Simulation summary

formula, space group, case, experiment, functional, remark, result
ordered Ge₀.₀₆₂₅Si₀.₉₃₇₅, "Pmm2, orthorhombic", "neutral vacancy on the silicon sublattice (site 8 of 11), in the silicon-rich limit, using a cell of 32 atoms", -, r2SCAN-L, doubtful: it includes the strain energy of another functional's geometry, formation energy 3.79 eV
Mn₂Te₄Zn, "I4₁/amd, tetragonal", "gallium replacing zinc, site fraction 1/4", -, r2SCAN, -, density of states within about 0.4 eV of the Fermi level 0.347 states/eV per atom; spin polarisation near the Fermi level 88.07 %; net spin moment of the cell 32.96 μB; largest spin moment on one atom 4.266 μB
YCuAl, P31m, -, -, optB88-vdW, -, density of states within about 0.4 eV of the Fermi level 0.588 states/eV per atom
CNb₂Si, "P6₃/mmc, hexagonal", "hafnium replacing niobium, site fraction 1/16", -, r2SCAN+SOC, -, density of states within about 0.4 eV of the Fermi level 0.358 states/eV per atom
HfSe₄V, "P2₁/m, monoclinic", "2D sheet, layer number N = 1", -, rVV10, -, cleavage energy 0.42 J/m²
CdC₄N₂H₄Cl₂, "C2/m, monoclinic", "(100) surface plane, film thickness 11.5 Å", -, r2SCAN, -, surface energy 0.08 J/m²
Al₂C₂V₃W, "P3m1, trigonal", -, -, HSE06, -, density of states within about 0.4 eV of the Fermi level 0.429 states/eV per atom
AgSeO3, P-1, "sheet, 1 layer", -, r2SCAN+D3(BJ), -, cleavage energy 0.35 J/m²
ordered ScTa₀.₅Nb₀.₅Ge, "P4̄m2, tetragonal", -, -, HSE06, doubtful: it includes the strain energy of another functional's geometry, formation energy -0.72 eV per atom
V4Cr3Ru, Pmmm, "neutral O interstitial, 32-atom cell, from the pure elements", -, PBEsol, -, formation energy -2.47 eV
TaV₅W₆, "Immm, orthorhombic", -, -, r2SCAN+SOC, -, density of states within about 0.4 eV of the Fermi level 0.851 states/eV per atom
Ir3Zn, P-6m2, "(11-20) surface, 5.4 Å film", -, HSE06, doubtful: it includes the strain energy of another functional's geometry, surface energy 2.71 J/m²
IrSiTe, P21/c, -, -, HSE12s, -, theoretical band gap 1.48 eV
TiVO4, Pmc21, -, -, TM, -, largest spin moment on one atom 0.976 μB
MgTiO3, P-1, -, "MgTiO3 (R-3): bulk modulus = 161 GPa (single crystal, high-pressure single-crystal X-ray diffraction)", PBEsol, -, bulk modulus 72 GPa
Cl₂FRb, "Cm, monoclinic", "(010) surface plane, film thickness 6.9 Å", -, LDA, -, theoretical smallest direct gap 2.279 eV
Cu₃Ni, "I4/mmm, tetragonal", "(100) surface plane, film thickness 3.6 Å", -, PBEsol, -, surface energy 2.08 J/m²
Ag₅AuZn₆, "C2/m, monoclinic", "(100) surface plane, film thickness 13.5 Å", -, PBEsol, -, density of states within about 0.2 eV of the Fermi level 0.297 states/eV per atom
As₃MgRh₆Si, "P6̄m2, hexagonal", -, -, PET-OMAD-S (machine-learned potential), -, bulk modulus 189 GPa
AgNaS₄SnZn, "I4̄, tetragonal", -, -, WC, doubtful: it includes the strain energy of another functional's geometry, energy of mixing from Ag2ZnSnS4 and Na2ZnSnS4 in the I-42m structure 1.346 meV/atom
ordered W₀.₄Mo₀.₆S₁.₈Se₀.₂, -, "neutral vacancy on the sulfur sublattice (site 8 of 9) in a sheet, supercell of 30 atoms", -, HISS, doubtful, ionization potential 6.10 eV
Ti3Ni3Ge2Si, P-62m, "(10-10) surface, 21.3 Å film", -, BEEF-vdW, doubtful: it includes the strain energy of another functional's geometry, surface energy 2.20 J/m²
epsilon-NNi₃, -, "(112̄0) surface plane, film thickness 6.8 Å", -, HSE06, -, theoretical band gap 0.00 eV
BaRh2GeP, -, "(100) film, about 8 Å thick, with Ru for the outermost Rh", -, PBEsol, -, density of states within about 0.2 eV of the Fermi level 0.544 states/eV per atom
Al₈Mo₂W, "C2/m, monoclinic", "gallium replacing aluminum (next to 8 Al, 3 Mo and 1 W), site fraction 1/24", -, EV93, -, density of states within about 0.4 eV of the Fermi level 0.197 states/eV per atom
ordered Cd₀.₈Zn₀.₂Se₀.₄S₀.₆, "P1, triclinic", -, -, Stillinger-Weber (force field), -, bulk modulus 62 GPa
Ba₂In₂Zn₃, "C2/m, monoclinic", -, -, LDA, -, density of states within about 0.4 eV of the Fermi level 0.677 states/eV per atom
4Hb-Se₂Ta, "P6₃/mmc, hexagonal", "carbon replacing selenium (site 2 of 2), site fraction 1/24", -, MS-PBEl, -, density of states within about 0.4 eV of the Fermi level 0.488 states/eV per atom
CrF₃O, "P4₁, tetragonal", -, -, LDA, doubtful, theoretical widest gap near the Fermi level 2.186 eV
beta-Y2Si2O7, C2/m, "Ru substituting for Si, 1 in 6", -, r2SCAN, -, substitution energy 8.15 eV
AlCu₂Ti, "Fm3̄m, cubic", "zinc replacing aluminum, site fraction 1/8", -, PBEsol, -, density of states within about 0.4 eV of the Fermi level 0.436 states/eV per atom
Cs2AgPbBr3Cl3, Fmm2, -, -, LDA, doubtful: the cell and its end members may not have kept one structure, energy of mixing from Cs2AgPbCl6 and Cs2AgPbBr6 in the I4/m structure 5.237 meV/atom